DFT results

As measured, unstrained HfPbO3 (perovskite, Pbam) has a band gap of 3.4 eV (optical measurement). With r²SCAN, we obtain for HfPbO3 (space group Pm-3m, cubic) (keeping the PbTiO3 lattice) a calculated bandgap of 2.93 eV.

With GGA-PBEsol, we obtain for ordered WGe0.5Si1.5 (space group Cmmm, orthorhombic) (-1% [100] uniaxial strain) (remark: without LO-TO splitting) a highest phonon wavenumber at q = 0 (without LO–TO splitting) of 440 1/cm.

Calculations on rock-salt HfC (+1% [001] uniaxial strain) with GGA-PBEsol (remark: without LO-TO splitting) yield a highest phonon wavenumber at q = 0 (without LO–TO splitting) of 461 1/cm.

Calculations on LiInOTe (space group Pmm2) (-1.6% biaxial strain in the (001) plane) with PBEsol+D3 yield an average DOS within approximately ±0.2 eV of the Fermi level of 0.232 states/eV per atom and an average electron speed at the Fermi level of 5.055 10⁵ m/s.